Computed values

Within DFT (r2SCAN), Mn3Al2Si3O12 garnet is found to have a cohesive energy of 6.04 eV per atom. Within MS2, Heusler Co2TiGa is found to have an energy of formation of -0.58 eV per atom. When it is measured, the formation enthalpy is -216.8 kJ/mol (powder, 298 K, high-temperature direct synthesis calorimetry). BaTi4O9 [Pmmn] was studied in DFT-PBE, where its volume equals 12.8 Å³ per atom. chalcopyrite MgSiP2 [I-42d] was studied in DFT (r2SCAN), where its volume equals 20.9 Å³ per atom. In experiments on it, the volume is 20.65 Å³/atom (diffraction).